AlO(NO3) (P63, no. 173) | r2SCAN+rVV10 | formation energy: -1.46 eV/atom
ordered CuTe0.5S0.5 (P-4m2, no. 115) | r2SCAN+rVV10 | formation energy: -0.18 eV/atom
Hf5Nb3 (C2/m, no. 12) | DFT (r2SCAN) | formation energy: 0.04 eV/atom
Ti11CrGa6 (P-62m, no. 189) | DFT (r2SCAN) | formation energy: -0.34 eV/atom
Hf3WN6 (Pna21, no. 33) | DFT (r2SCAN) | formation energy: -1.38 eV/atom
ordered Zr0.75Ti0.25N (R-3m, no. 166) | DFT (r2SCAN) | formation energy: -1.90 eV/atom
Ba8Mn3Os4WO24 (Pm-3m) | r2SCAN+U | formation energy: -2.38 eV/atom
Ti3OsIr (C2/m, no. 12) | DFT (r2SCAN) | formation energy: -0.77 eV/atom
CuTiSbS4 (I-42d, no. 122) | r2SCAN+rVV10 | formation energy: -0.84 eV/atom
Cs2TlInO4 (I-4, no. 82) | DFT (r2SCAN) | formation energy: -1.37 eV/atom
Zn2SiO4 (Imma) | DFT (r2SCAN) | formation energy: -2.20 eV/atom; vs measured: Zn2SiO4 (R-3): formation enthalpy = -1643 kJ/mol (298 K, Kubaschewski's thermochemical tables)
NiAl3SiN5 (Pbam, no. 55), NSP calculation | DFT (r2SCAN) | formation energy: -1.04 eV/atom
Cs2NaAlF6 (Fm-3m, no. 225) | DFT (r2SCAN) | formation energy: -3.42 eV/atom
BaSbS3 (P21/c) | vdW-DF-cx | formation energy: -1.10 eV/atom
MnGaB (P2/c) | DFT (r2SCAN) | formation energy: -0.27 eV/atom
Bi2SiS5 (P-1, no. 2) | r2SCAN+rVV10 | formation energy: -0.49 eV/atom
ZnGeAs2 (F-43m) | r2SCAN+rVV10 | formation energy: -0.13 eV/atom; vs measured: ZnGeAs2 (I-42d): formation enthalpy = -0.19 eV/atom
Mg2Ti3 (P-3m1, no. 164) | DFT (r2SCAN) | formation energy: 0.04 eV/atom
Nb6Mn6BeSi5 (P-62m, no. 189) | DFT (r2SCAN) | formation energy: -0.54 eV/atom
Bi2CoSnO6 (P21/c) | HSE06+D3 | formation energy: -1.41 eV/atom
Sr3RhO5 (P4/mbm) | DFT (r2SCAN) | formation energy: -2.38 eV/atom
MgFeMoO4 (Imm2) | hybrid DFT (HSE06) | formation energy: -2.06 eV/atom
BeTe4SeO10F4 (Pm) | HSE06+D3 | formation energy: -1.41 eV/atom
PdAs2S4 (R-3m, no. 166) | r2SCAN+rVV10 | formation energy: -0.16 eV/atom
Y4Sc6Zr4Rh9B22 (P6/mmm, no. 191) | DFT (r2SCAN) | formation energy: -0.91 eV/atom
Lu2VO5 (P212121, no. 19) | r2SCAN+U | formation energy: -3.40 eV/atom
VMoCoAgZnSi (P-1, no. 2) | DFT (r2SCAN) | formation energy: -0.24 eV/atom
CaNi2O3(O2) (Pmmn, no. 59) | hybrid DFT (HSE06) | formation energy: -1.34 eV/atom
CaGa5Si3 (P21/m, no. 11) | DFT (r2SCAN) | formation energy: -0.18 eV/atom
AsF (P21, no. 4) | r2SCAN+rVV10 | formation energy: -1.51 eV/atom
BaFe2TiO6 (Cm, no. 8) | r2SCAN+U | formation energy: -2.52 eV/atom
YIF8 (P-1, no. 2) | r2SCAN+rVV10 | formation energy: -2.83 eV/atom